Simulation summary

DFT-r2SCAN gives SnMg5Y6 [Cmmm] an average volume per atom of 27 Å³ per atom.

Experiment gives Na2Y2O7B2 (P21/c) a volume of 11.49 Å³/atom (diffraction). DFT-r2SCAN predicts that Na2Y2O7B2 [P2_1/c] has an average volume per atom of 11 Å³ per atom.